According to r2SCAN, CuNa$_2$F$_4$ (space group P2$_1$/c, monoclinic) has a volume of 11.9 Å³ per atom. Experiment gives it a volume of 12.26 Å³/atom (diffraction).

At the r2SCAN level, germanium substituting for silicon in Bi$_2$Si$_2$O$_7$ (space group C2/m, monoclinic) (sublattice concentration 1/6) shows a lattice constant a of 7.129 Å, a lattice constant b of 9.264 Å, a lattice constant c of 4.748 Å, a mean distance from the doped site to its 4 nearest neighbours of 1.746 Å and a change in volume per atom of 1.169 %.

At the r2SCAN level, ordered In$_{0.875}$Al$_{0.125}$P$_{0.75}$As$_{0.25}$ (space group R3m, rhombohedral) shows a lattice constant a of 4.173 Å and a lattice constant c of 81.88 Å.

At the SOGGA level, Al$_3$Cu$_2$Rh (space group P$\bar{3}$m1, trigonal) (remark: doubtful: it includes the strain energy of another functional's geometry) shows a formation energy of -0.52 eV per atom.

According to HSE06, AlTaSi(0001) (space group P3$_2$12, trigonal) (6.7 Å thick film) has a density of states within about 0.2 eV of the Fermi level of 0.387 states/eV per atom.

According to HSEsol, Zn$_2$Pd$_3$Nb(110) (space group P4/mmm, tetragonal) (8.0 Å thick film) has a density of states within about 0.2 eV of the Fermi level of 0.391 states/eV per atom.

At the TASK level, ZrSe2 (space group Fd-3m) shows a calculated band gap of 0.79 eV. Measurements on ZrSe2 (P-3m1) find a band gap of 1.12 eV (single crystal, optical absorption).

At the r2SCAN level, the neutral germanium vacancy (site 3 of 3) in ordered TiPtGe$_{0.75}$Si$_{0.25}$ (space group R3m, rhombohedral) (calculated in a cell of 36 atoms) shows a net spin moment of the cell of 2 μB and a largest spin moment on one atom of 0.239 μB.